Computed values

We ran r2SCAN on Hf$_{4}$CAs (I4$_{1}$md, tetragonal) and found that its density of states within about 0.4 eV of the Fermi energy is 0.398 states/eV per atom. When LaClAt$_{2}$ (R3m, rhombohedral) is calculated with PET-MAD-S 1.6+D3(BJ) (machine-learned potential), the wavenumber of the lowest-lying optical phonon at the Brillouin zone centre (negative if imaginary) is 44.47 cm-1. When TaSe2 (P63/mmc) is measured, the volume is 21.67 Å³/atom (diffraction). When TaSe2 (Fmm2) is calculated with r2SCAN+D3(BJ), the V/N is 22.4 Å³ per atom. When Ti$_{3}$Nb$_{3}$Ge$_{4}$ (titanium niobium germanide) (Amm2, orthorhombic) (-2% biaxial strain in the (001) plane) is calculated with r2SCAN, the V/N is 15.9 Å³ per atom. We ran PBEsol on Pb4ZnS3Se2 (I4mm) and found that its V/N is 25.1 Å³ per atom. We ran LDA on Ga5Al3Te3Se5 (P3m1) and found that its hole effective mass m$_{h}$* harmonically averaged over directions is 0.248 m_e. When V5W4 (P-3m1) is calculated with SCAN, the density of states within about 0.2 eV of the Fermi energy is 0.964 states/eV per atom. When CaBiSe$_{2}$Br (C2/m, monoclinic) (+1.5% biaxial strain in the (001) plane, other dimensions held) is calculated with PBEsol, the computed band gap E$_{g}$ is 1.48 eV.